First-principles data

Task: estimate the rev-vdW-DF2 result for RbH2PO4 [I-42d].
Answer: calculated band gap 5.43 eV

Task: estimate the r²SCANh result for MnBr2 [P-3m1].
Answer: lattice constant a 3.876 Å and lattice constant c 6.514 Å
In experiments on it, a = 3.868 Å (CdI2 type).

Task: estimate the HISS result for Tl2CdSnSe4 [I-42m] (on the r2SCAN+rVV10 structure).
Answer: calculated least direct gap 1.25 eV
As measured, it has a band gap of 1.39 eV (optical).

Q: What does PBE+D3 give for NaCl-type YbSe?
A: The calculated band gap is 0.00 eV.
In experiments on it, the optical gap is 1.5 eV (optical absorption).

Q: What does HSEsol give for alpha-As2Te3?
A: The volume is 28.1 Å³/atom.
Experiment gives As2Te3 (C2/m) a volume of 28.25 Å³/atom (diffraction).

Q: What does LAK give for EuO [Fm-3m, #225]?
A: The longitudinal speed of sound is 4.86 km/s, the transverse speed of sound is 2.74 km/s and the Debye temperature is 353 K.
Experiment gives it a Debye temperature of 350 K.

Q: What does HSE06+D3 give for Rb5Li6B11O22 [C2, #5]?
A: The calculated band gap is 6.23 eV.

Task: estimate the PBE result for FeTe2O5Br [P2_1/c, #14].
Answer: longitudinal speed of sound 3.04 km/s, transverse speed of sound 1.69 km/s and Debye temperature 206 K

Q: What does HSE06+D3 give for BaNiF4 [Cmc2_1, #36]?
A: The calculated band gap is 6.22 eV.

Q: What does B3LYP give for Si?
A: The elastic constant C33 is 163 GPa, the elastic constant C44 is 82.9 GPa and the elastic constant C66 is 82.9 GPa.
Experiment gives it a C33 of 166.1 GPa (single crystal, sample axes, axes 1 and 2 not cube axes, laser ultrasonics group velocity) and a C44 of 79.6 GPa (single crystal, 298 K, adiabatic).

Task: estimate the BLYP result for RbSc(SeO3)2 [P6_3mc, #186].
Answer: formation energy -1.77 eV/atom

Q: What does OFR2 give for Rh?
A: The volume is 13.6 Å³/atom.
Experimentally, it has a volume of 13.75 Å³/atom (diffraction).

Q: What does r²SCANh give for 1T-CrTe2?
A: The formation energy is -0.39 eV/atom.

Task: estimate the PBEsol result for A15 Nb3Sn [Pm-3n].
Answer: volume 18.2 Å³/atom
Experiment gives it a volume of 18.33 Å³/atom (diffraction).

Task: estimate the HSE06 result for cubic Y2O3.
Answer: volume 14.8 Å³/atom
When it is measured, the volume is 14.87 Å³/atom (diffraction).

Q: What does vdW-DF2 give for Al2W3O12 [Pbcn, #60]?
A: The volume is 16.3 Å³/atom.

Task: estimate the r²SCAN0 result for ErPt3 [Pm-3m, #221].
Answer: volume 16.5 Å³/atom
Measurements on ErPt3 (Pm-3m) find a volume of 16.63 Å³/atom (diffraction).

Task: estimate the r2SCAN result for eulytite (Bi4Si3O12).
Answer: volume 14.4 Å³/atom
As measured, Bi4Si3O12 (I-43d) has a volume of 14.28 Å³/atom (diffraction).

Q: What does LDA give for AlVTe2O8 [P2_1/c, #14]?
A: The formation energy is -2.12 eV/atom.

Task: estimate the DD-RSH-CAM with spin-orbit coupling result for CsSc(SeO3)2 [Pnma, #62] (on the r2SCAN structure).
Answer: calculated least direct gap 7.86 eV
Experimentally, it has an optical gap of 5.2 eV (298 K, UV-vis diffuse reflectance).

Q: What does LAK give for CoF2 [P4_2/mnm, #136] (remark: in its own antiferromagnetic order)?
A: The magnetic moment is 0.00 μB/atom.

Q: What does revTPSS give for Cs2CrO4 [Pnma, #62]?
A: The volume is 21.8 Å³/atom.
When it is measured, the volume is 20.71 Å³/atom (diffraction).

Task: estimate the r²SCAN+rVV10 result for Zr5Sn3 [P6_3/mcm, #193].
Answer: lattice constant a 8.496 Å and lattice constant c 5.773 Å
Experiment gives Zr5Sn3 (P63/mcm) a = 8.46, c = 5.78 Å (D8_8 type, single crystal, X-ray diffraction).

Q: What does HSE06 give for skutterudite CoAs3?
A: The lattice constant a is 8.169 Å.
Measurements on it find a = 8.206 Å (skutterudite, 298 K).